DFT-PBEsol predicts that Hg2GeTe4 [I-42m] has a formation energy of -0.07 eV atom⁻¹. PET-MAD-S 1.6 (machine-learned potential) predicts that RbAgHfF6 [P312] (remark: without LO-TO splitting) has a top zone-centre optical mode of 573 cm^-1. DFT-PBEsol predicts that ZrPd2O6 [P-31m] (-0.5% uniaxial strain along [1-100]) (remark: doubtful) has an average ε_∞ of 10.06 and a directionally averaged long-wavelength refractive index of 3.172. Experiment gives unstrained BAs (F-43m) a smallest direct gap of 4.12 eV (298 K, ellipsometry). DSH gives cubic BAs (uniaxial [001] strain of +2%) a computed min. direct gap of 4.022 eV. PET-OMAD-S (machine-learned potential) predicts that HfZr3Pt2 [P4mm] has a formation energy of -0.72 eV atom⁻¹. DFT (r2SCAN) gives SrCaPBr [R3m] an average electron effective mass of 0.47 m_0. DFT-PBEsol predicts that Rb2PdSe2 [Immm] (on the lattice of Cs2PdSe2) (remark: doubtful) has a static dielectric constant of 12.2. DFT-PBEsol predicts that CuPbF6 [R-3] has a density of 5.411 g/cm³, an average nearest-neighbour interatomic distance of 1.978 angstrom, a lattice parameter along the a axis of 5.388 angstrom, a length of lattice vector c of 14.09 angstrom and an average Cu-site bond length (6 nearest neighbors) of 1.958 angstrom. DFT (r2SCAN) predicts that Ge3Sn5 [P-43m] has a formation energy of 0.04 eV atom⁻¹. HLE17 predicts that RaPdF6 [R-3m] has a directionally averaged hole effective mass (harmonic mean) of 5.332 m_0. DFT-PBEsol gives Zr2CuHg [P4/mmm] a lowest zone-center optical phonon frequency (negative if imaginary) of 83.59 cm^-1. DFT (r2SCAN) predicts that Sc3RuAg2 [P4/mmm] (+2% uniaxial strain along [001]) (remark: without LO-TO splitting) has a top zone-centre optical mode of 286 cm^-1. DFT-PBEsol predicts that CsLi3Br4 [Pm-3m] has a V/N of 31.1 Å³ per atom. DFT (r2SCAN) predicts that RbPbTlBr6 [P312] has a formation energy of -1.19 eV atom⁻¹. In experiments on unstrained TiSi2 (Fddd), the band gap is 0 eV (a metal, no gap). mBEEF gives C54 TiSi2 [Fddd] (+1.6% biaxial strain in the (100) plane, other dimensions held) a computed E_gap of 0.00 eV. DFT (r2SCAN) gives LaCo2Sn2B [P4/mmm] a magnetization M of 0.38 μB per atom.